DFT results

At the DD-r²SCANH level, the neutral Te vacancy (VTe) (site 2 of 6) in CdZn2Te3 (P3m1) (36-site supercell) shows a theoretical maximum bandgap in the neighbourhood of the Fermi energy of 1.981 eV and a theoretical energy of the lowest unoccupied state relative to the highest occupied state of 1.981 eV.
According to DFT-HSE06, In substituting for Zn (In_Zn) (6-fold site) in Zn2VO4 (Imma) (substituted fraction x = 1/8) (remark: doubtful) has a theoretical maximum bandgap in the neighbourhood of the Fermi energy of 0.623 eV.
According to DFT-HSE06, ceria (cerium dioxide) (Fm-3m) has a theoretical maximum bandgap in the neighbourhood of the Fermi energy of 3.628 eV and a theoretical energy of the lowest unoccupied state relative to the highest occupied state of 3.628 eV. As measured, it has an optical gap of 3.25 eV (from O 2p to Ce 4f states, at an unstated temperature, by diffuse reflectance).
At the DSH level, N substituting for O (NO) in ilmenite cadmium metastannate (substituted fraction x = 1/24) shows a theoretical maximum bandgap in the neighbourhood of the Fermi energy of 3.201 eV, a theoretical energy of the lowest unoccupied state relative to the highest occupied state of 3.201 eV, a total magnetic moment per cell of 1 Bohr magnetons and a highest spin magnetic moment among all atomic sites of 0.770 Bohr magnetons. Experiment gives undoped CdSnO3 (ilmenite, R-3) a band gap of 3.07 eV.
At the DFT-HSE06 level, Ge substituting for Cu (GeCu) in chalcopyrite copper gallium telluride (substituted fraction x = 1/16) shows a theoretical maximum bandgap in the neighbourhood of the Fermi energy of 1.217 eV and a theoretical energy of the lowest unoccupied state relative to the highest occupied state of 0.000 eV. Experiment gives undoped CuGaTe2 (chalcopyrite, I-42d) a band gap of 1.24 eV.
At the HISS level, Sn substituting for Si (SnSi) (site 5 of 5) in Si5C7 (Pm) (substituted fraction x = 1/20) shows a theoretical maximum bandgap in the neighbourhood of the Fermi energy of 1.725 eV and a theoretical energy of the lowest unoccupied state relative to the highest occupied state of 1.725 eV.
According to M05, ordered In0.4Ga0.6P0.6Sb0.4 (Cm) (remark: doubtful) has a theoretical maximum bandgap in the neighbourhood of the Fermi energy of 0.499 eV and a theoretical energy of the lowest unoccupied state relative to the highest occupied state of 0.499 eV.
According to vdW-DF-C09, Sb substituting for Se (SbSe) (next to 1 Cd and 3 Zn) in Cd2Zn5S5Se2 (R3m) (Sb doping level: 12.5%) (remark: doubtful: the moment doesn't fit the electron count, so bands are partly filled on this k-mesh) has a theoretical maximum bandgap in the neighbourhood of the Fermi energy of 0.478 eV and a theoretical energy of the lowest unoccupied state relative to the highest occupied state of 0.000 eV.
At the DFT-r2SCAN level, chalcopyrite zinc germanium arsenide (I-42d) shows a theoretical maximum bandgap in the neighbourhood of the Fermi energy of 0.596 eV and a theoretical energy of the lowest unoccupied state relative to the highest occupied state of 0.596 eV. In the lab, it shows a band gap of 1.15 eV.
According to HSE12s, a neutral Si vacancy (site 3 of 5) in GeSi5 (P63mc) (48-atom cell) (remark: doubtful: the cell, or its vacuum, may be too small for this result) has a theoretical maximum bandgap in the neighbourhood of the Fermi energy of 0.735 eV and a theoretical energy of the lowest unoccupied state relative to the highest occupied state of 0.735 eV.
According to optB88-vdW, N substituting for O (NO) (next to 1 Mg and 3 Sn) in MgSnO2 (Ama2) (substituted fraction x = 1/16) has a theoretical maximum bandgap in the neighbourhood of the Fermi energy of 1.579 eV and a theoretical energy of the lowest unoccupied state relative to the highest occupied state of 0.127 eV.
At the DFT-HSE06 level, P substituting for Sb (PSb) (site 3 of 4) in ordered Ga0.2Al0.8As0.2Sb0.8 (R3m) (substituted fraction x = 1/28) shows a theoretical maximum bandgap in the neighbourhood of the Fermi energy of 0.530 eV and a theoretical energy of the lowest unoccupied state relative to the highest occupied state of 0.530 eV.
At the M06-SX level, Cl substituting for Br (ClBr) (5-fold site) in Na2FeBr4 (Cmmm) (Cl doping level: 25%) (remark: doubtful: the run may have ended in a false, metastable or unconverged electronic or spin state) shows a theoretical maximum bandgap in the neighbourhood of the Fermi energy of 4.142 eV and a theoretical energy of the lowest unoccupied state relative to the highest occupied state of 4.142 eV.
At the DSH level, CaMg3O4 (Pmmm) shows a theoretical maximum bandgap in the neighbourhood of the Fermi energy of 7.489 eV and a theoretical energy of the lowest unoccupied state relative to the highest occupied state of 7.489 eV.
According to DFT (LDA), neutral In on the Sc site (InSc) (site 2 of 4) in Sc4In3N7 (Imm2) (28-site supercell) has a theoretical maximum bandgap in the neighbourhood of the Fermi energy of 1.161 eV and a theoretical energy of the lowest unoccupied state relative to the highest occupied state of 1.161 eV.
According to DFT-HSE06, ZnIn2S2Se2 (P1) has a theoretical maximum bandgap in the neighbourhood of the Fermi energy of 2.188 eV and a theoretical energy of the lowest unoccupied state relative to the highest occupied state of 2.188 eV.